Computed values

## La₂TaNbO₈ [P2], sheared by +2.25% between the [100] and [010] axes
r2SCAN meta-GGA results
calculated smallest direct gap: 4.166 eV

## C₄Br₄S₃ [P-1], (010) in-plane biaxial strain of +0.75%
r2SCAN+D3(BJ) results
calculated smallest direct gap: 1.616 eV

## scheelite-type barium tungstate [I4₁/a], sheared by +2.25% between the [001] and [110] axes
DFT (PBEsol) results
calculated smallest direct gap: 4.650 eV

## Pb₂SnS₃ [Amm2], -1% uniaxial strain parallel to [001]
r2SCAN meta-GGA results
calculated smallest direct gap: 0.968 eV

## AgGaOS [P2₁/c]
HSE06 hybrid DFT results
calculated smallest direct gap: 1.793 eV
median energy of the optical transitions: 7.062 eV

## AuCuS [Cmcm]
PBE0 results
calculated smallest direct gap: 2.205 eV

## Pt₃PdS₈ [R-3m]
HSE06+D3(BJ) results
calculated smallest direct gap: 1.250 eV

## HfZrPtS6 [Cm]
rVV10 results
calculated smallest direct gap: 1.143 eV

## silicon diselenide [P-3m1]
M06-SX results
calculated smallest direct gap: 2.084 eV
hole mass (harmonic mean over directions): 0.342 m_e

## bismuth telluride chloride, 2D form
WC results
calculated smallest direct gap: 1.763 eV

## paratellurite (tellurium dioxide), +1% uniaxial strain parallel to [001]
DD-r2SCANH results
calculated smallest direct gap: 4.817 eV
experiment: unstrained TeO2 (alpha-TeO2 (paratellurite), P41212): smallest direct gap 3.79 eV (powder, diffuse reflectance spectroscopy)

## CdZn₃S₃Se [Pmm2]
HSE06 hybrid DFT results
calculated smallest direct gap: 2.575 eV

## scandium niobate [P-4m2]
HSE06 hybrid DFT results
calculated smallest direct gap: 3.547 eV
experiment: ScNbO4 (monoclinic wolframite-type, P2/c): band gap 4.8 eV (powder, UV-vis diffuse reflectance)

## BaSnF6 [Fm-3m], -1.6% biaxial strain in the (111) plane
evGW@r2SCAN results
calculated smallest direct gap: 11.89 eV

## Mg₃Cd₃Se₅Te [P3m1]
HSE06 hybrid DFT results
calculated smallest direct gap: 1.373 eV
hole mass (harmonic mean over directions): 0.379 m_e

## Sr₃MgFe₂O₉ [P3m1]
HSE06 hybrid DFT results
calculated smallest direct gap: 1.683 eV
largest spin moment on one atom: 2.755 μB